When SrLaCuS$_{3}$ (space group Cmcm, orthorhombic) is calculated with r2SCAN, the longest distance from La to its first shell of neighbours is 2.887 Å.
We ran r2SCAN0 on CAuClSe (space group Cmcm) (-1.5% biaxial strain in the (010) plane) and found that its theoretical smallest direct gap is 3.865 eV.
When AgPtCuAl5 (space group P4mm) (+0.75% uniaxial strain along [001]) is calculated with HSE06, the theoretical band gap is 0.0 eV.
We ran r2SCAN+D3(BJ) on Ta2PdS6 (space group C2/m) and found that its shortest distance from Ta to its first shell of neighbours is 2.478 Å and its longest distance from Ta to its first shell of neighbours is 2.602 Å.
We ran LDA on URhGa$_{5}$ (space group P4/mmm, tetragonal) and found that its volume is 17 Å³/atom.
When BaZnGa$_{2}$In (space group I$\bar{4}$m2, tetragonal) (constrained to the BaZnGa$_{2}$Al lattice) is calculated with BLYP, the density of states within about 0.2 eV of the Fermi level is 0.289 states/eV per atom.
When tantala (space group Cmmm, orthorhombic) (initially P2/m) is calculated with PBEsol, the density is 7.584 g/cm³, the mean distance to the nearest neighbour is 1.936 Å, the lattice constant a is 3.845 Å, the lattice constant b is 13.02 Å, the lattice constant c is 3.866 Å and the shortest distance from Ta to another atom is 1.903 Å. Measurements on Ta2O5 (phase not stated) find a density of 8.2 g/cm³ (given as specific gravity).
We ran AM05 on rock salt magnesium sulphide (space group Fm$\bar{3}$m, cubic) and found that its theoretical smallest direct gap is 3.732 eV.
When Mo$_{4}$NbN$_{4}$ (space group I4/m, tetragonal) is calculated with optB88-vdW, the density of states within about 0.2 eV of the Fermi level is 0.339 states/eV per atom.
When tetragonal Cu2BiMnSe4 (space group I-42m, no. 121) (keeping the Cu2InMnSe4 lattice) is calculated with MS-PBEl, the net moment is 0.5 μB/atom.
When Hg2MgZn3S6 (space group Pm) is calculated with PBEsol, the volume is 22 Å³/atom.
When rhenium ditelluride (space group P$\bar{6}$m2, hexagonal) is calculated with rev-vdW-DF2, the lowest optical phonon at the zone centre (negative if imaginary) is 15.17 cm⁻¹.
When K$_{2}$Pd (space group P6/mmm, hexagonal) is calculated with PET-OMAD-S (machine-learned potential), the shear modulus (Hill average) is 4.88 GPa, the Young's modulus (Hill average) is 13.04 GPa, the elastic constant C11 is 26.53 GPa, the elastic constant C12 is 16.74 GPa, the elastic constant C13 is 4.81 GPa and the elastic constant C33 is 19.92 GPa.
We ran optB88-vdW on CaLu$_{3}$Se$_{4}$ (space group Cmmm, orthorhombic) and found that its bulk modulus is 78 GPa.
We ran PET-OMat-S (machine-learned potential) on Ca$_{4}$SbAsBr$_{2}$ (space group I$\bar{4}$m2, tetragonal) and found that its lowest optical phonon at the zone centre (negative if imaginary) is 32.36 cm⁻¹.
We ran r2SCAN on Ca4Zr3O10 (space group I4/mmm) (at 4 GPa) and found that its hole mass (harmonic mean over directions) is 1.390 m_e.
We ran PET-OMAD-S+D3(BJ) (machine-learned potential) on Ag2Zn2AlGaSe6 (space group P1) and found that its volume is 23 Å³/atom.
We ran PBEsol on ordered Ba$_{0.5}$Sr$_{0.5}$Mg$_{2.5}$Cd$_{2.5}$ (space group Pmmm, orthorhombic) and found that its theoretical band gap is 0.0 eV.
We ran HSE06 on TiNbSi$_{2}$As$_{2}$ (space group P4mm, tetragonal) and found that its density of states within about 0.2 eV of the Fermi level is 0.246 states/eV per atom, its shear modulus (Hill average) is 111.3 GPa, its Young's modulus (Hill average) is 269.9 GPa, its elastic constant C11 is 299.6 GPa, its elastic constant C12 is 88.34 GPa and its elastic constant C13 is 74.61 GPa.
We ran BEEF-vdW on SrCaIrPtSn$_{4}$ (space group Amm2, orthorhombic) and found that its density of states within about 0.2 eV of the Fermi level is 0.403 states/eV per atom.
We ran r2SCAN on low-temperature orthorhombic lanthanum cuprate and found that its volume is 14 Å³/atom. Measurements on it find a volume of 13.58 Å³/atom (diffraction).
When Ta4Ni (space group I4/m) (on the lattice of Ta4Pd) is calculated with MGGAC, the theoretical band gap is 0.0 eV.
We ran PBEsol on ordered LaScHf$_{0.5}$Zr$_{0.5}$Pt$_{2}$ (space group C222, orthorhombic) and found that its energy of formation is -0.9 eV/atom.
When Sr3PtAl2InGe2 (space group Amm2) is calculated with PET-OMAD-S (machine-learned potential), the shear modulus (Hill average) is 40.85 GPa, the Young's modulus (Hill average) is 99.43 GPa, the Poisson's ratio (Hill average) is 0.217, the longitudinal speed of sound in a polycrystal is 4.264 km/s, the transverse speed of sound in a polycrystal is 2.563 km/s and the elastic Debye temperature is 297.2 K.